Calculated properties

Experiment gives Li2O (Fm-3m) a band gap of 8.0 eV. When trigonal Li2O (P-3m1) is calculated with HSE, the theoretical band gap is 3.55 eV.

When Y3Sc3CuSi2 (P-62m) is calculated with HSE, the density of states within about 0.2 eV of the Fermi level is 1.083 states/eV per atom.

We ran r²SCAN on rhombohedral CdGa4Bi4Se (R3m) (in the unit cell of CdGa4Sb4Se) and found that its mean distance to the nearest neighbour is 2.610 Å and its mean distance from the Bi site to its 4 nearest neighbours is 2.671 Å.

We ran r²SCAN on CaZnAl (P-62m) and found that its density of states within about 0.2 eV of the Fermi level is 0.405 states/eV per atom.

When ε-FeSi (+3% (001) biaxial strain) is calculated with PET-MAD-S 1.6 (machine-learned potential), the volume is 11.1 Å³ per atom.

When rhombohedral Hf2InN (R-3m) is calculated with rev-vdW-DF2, the volume is 16.7 Å³ per atom.

We ran r²SCAN on tetragonal CaCuRuGe2 (I-4m2) and found that its resistivity from phonons at 300 K (in the basal plane) is 27.27 μΩ cm, its resistivity from phonons at 300 K (along c) is 42.26 μΩ cm, its electron-phonon coupling constant λ is 0.410 and its electrons' mean free path at 300 K is 4.857 nm.

When hexagonal ordered Sn0.5Si0.5O2 (P63) is calculated with TASK, the hole mass (harmonic mean over directions) is 3.270 m_e.

When Ta2NbW5 (P-4m2) is calculated with SevenNet-l3i5 (machine-learned potential), the bulk modulus is 280 GPa.

When GaSbS2 (P2/c) is calculated with optB88-vdW, the theoretical band gap is 0.00 eV.

We ran r²SCAN on orthorhombic ordered Mg0.5Zn0.5SiO3 (I222) and found that its static dielectric constant is 4.9.

Experiment gives SiBr3 (C2/m) at ambient pressure a volume of 33.76 Å³/atom (173 K, diffraction). When SiBr3 (R-3) (at 4 GPa) is calculated with PBEsol+D3, the volume is 26.0 Å³ per atom.

When rhombohedral ordered Hg0.25Zn0.75S0.5Te0.5 (R3m) is calculated with M05-2X, the theoretical band gap is 2.41 eV.

We ran PET-OMAD-S (machine-learned potential) on trigonal RbLiZnF6 (P312) (remark: without LO-TO splitting) and found that its highest zone-center phonon is 471 cm⁻¹.

We ran r²SCAN on tetragonal ScAgCr2O8 (I-4m2) (at a pressure of 2.5 GPa) and found that its volume is 12.1 Å³ per atom.

We ran LDA on NiSbAs (P21/c) (remark: doubtful: it includes the strain energy of another functional's geometry) and found that its formation energy is -0.24 eV per atom.